* CuNiSn in I4/mmm, No. 139, in the CuAuSn lattice: WC+SOC computed band gap 0.00 eV
* Ir<sub>3</sub>Al<sub>4</sub> in C2/m, No. 12, in the Ni<sub>3</sub>Al<sub>4</sub> lattice: PBE+rVV10L computed band gap 0.00 eV
* Ga7AlP3As5 in Pm: HSE06@PBE computed band gap 1.83 eV
* rutile germanium(IV) oxide, ε<sub>biax</sub> = +1% in the (001) plane: revTPSS computed band gap 1.78 eV [observed: unstrained GeO2 (rutile, P42/mnm): band gap = 4.68 eV]
* MoSi2-type CuZr<sub>2</sub>: DFT (PBE) computed band gap 0.00 eV [observed: band gap = 0 eV (a metal, no gap)]
* W<sub>2</sub>Ta<sub>3</sub> in Fmmm, No. 69: r²SCAN+D3(BJ) computed band gap 0.00 eV
* Ruddlesden-Popper distrontium stannate in I4/mmm, No. 139, ε<sub>biax</sub> = +2% in the (100) plane: B3LYP computed band gap 4.62 eV [observed: unstrained Sr2SnO4 (Cmce): optical gap = 4.6 eV (roughly, at an unstated temperature, by optical absorption)]
* GeBiSbTe₄, isolated sheet, uniaxial strain of +2% in the sheet plane, transverse to the shortest primitive vector, no Poisson relaxation: DFT-LDA computed band gap 0.19 eV
* Ta2NbSi6 in C222, +2% biaxial strain in the (001) plane, other dimensions held: DFT (PBE) computed band gap 0.00 eV
* cubic perovskite rubidium lead trichloride in Pm-3m, No. 221: HSE06@PBE computed band gap 2.62 eV
* Sn5GeSi10 in P2: DFT (PBEsol) computed band gap 0.00 eV
* CaF2 in Fm-3m, -2.4% biaxial strain in the (001) plane: mBJ computed band gap 10.37 eV [observed: unstrained CaF2 (Fm-3m): band gap = 11.8 eV]
* LiRhPdBi in F-43m, No. 216: PW91 computed band gap 0.00 eV
* GaAlSb2 in P-4m2: HSE06@PBE computed band gap 0.99 eV
* ordered Hf<sub>0.25</sub>Zr<sub>0.75</sub>Se<sub>2</sub> in P-42m, No. 111: HSE06@PBE computed band gap 1.52 eV
* α-LiSiNO: r²SCAN+D3(BJ)-ATM computed band gap 6.26 eV
* rock-salt strontium monoselenide in Fm-3m, No. 225, (001) biaxial strain, ε<sub>∥</sub> = +3%, ε<sub>⊥</sub> = 0: GLLB-SC computed band gap 4.48 eV [observed: unstrained SrSe (NaCl type, Fm-3m): optical gap = 3.73 eV (300 K, absorption edge)]
* ordered AlP<sub>0.25</sub>As<sub>0.5</sub>Sb<sub>0.25</sub> in R3m, No. 160, uniaxial [0001] strain of -0.5%: B3LYP computed band gap 1.73 eV
* 3C-carborundum, +2.4% strain along [001], no Poisson relaxation: DFT-LDA computed band gap 1.21 eV [observed: unstrained SiC (3C, F-43m): band gap = 2.2 eV (298 K)]
* matlockite-type BaFBr: DFT-LDA computed band gap 4.64 eV [observed: optical gap = 7.6 eV (excitation spectrum threshold)]
* rhombohedral elemental antimony in R-3m, No. 166, under 3 GPa: MS2 computed band gap 0.00 eV [observed: Sb (amorphous) at ambient pressure: band gap = 0.1 eV]
* LiBiPb<sub>2</sub>O<sub>6</sub> in R3, No. 146: HSE06@PBE (remark: doubtful: the step to a band edge, which was taken from another method's bands, may not hold here) computed band gap 1.45 eV
* BiScAl<sub>2</sub>O<sub>6</sub> in I-42m, No. 121, under 16 GPa: DFT (PBEsol) computed band gap 2.75 eV
* Sn3GeSi2N8 in Pm, +1.5% biaxial strain in the (100) plane, other dimensions held: PBE0@PBE computed band gap 3.10 eV
* hexagonal tungstia in P6/mmm, No. 191, ε<sub>biax</sub> = -2% in the (10-10) plane: DFT (PBEsol) computed band gap 0.65 eV [observed: WO3 (hexagonal, P6/mmm): optical gap = 3.17 eV (nanostructure, hydrothermal nanosheet film grown with 20% ethanol, UV-Vis Tauc plot)]
* theta-Al2O3 in C2/m: HSE06@PBE computed band gap 6.47 eV [observed: band gap = 7.4 eV (θ)]
* Pb5C4Ge in P3m1, at 1 GPa: DFT (PBEsol) computed band gap 0.00 eV
* Ba<sub>2</sub>TiSnO<sub>6</sub> in P4mm, No. 99, (001) biaxial strain, ε<sub>∥</sub> = +1%, ε<sub>⊥</sub> = 0: HSEsol computed band gap 3.46 eV
* Na<sub>2</sub>FBr in Pmmn, No. 59, ε<sub>biax</sub> = -2.4% in the (100) plane: GLLB-SC computed band gap 7.16 eV
* TaNbO<sub>5</sub> in P1, No. 1, P1 ordering, 33% unlike pairs: r2SCAN meta-GGA (remark: doubtful: the cells may differ in a second way, such as a distortion that only some of them made, so their differences needn't come from the stated change) computed band gap 2.71 eV
* BaIn<sub>2</sub>Al<sub>2</sub> in Imm2, No. 44, ε<sub>biax</sub> = +1.2% in the (001) plane: DFT (PBEsol) computed band gap 0.00 eV
* Ba2SbPO6 in Fm-3m: PBE0@PBE computed band gap 3.54 eV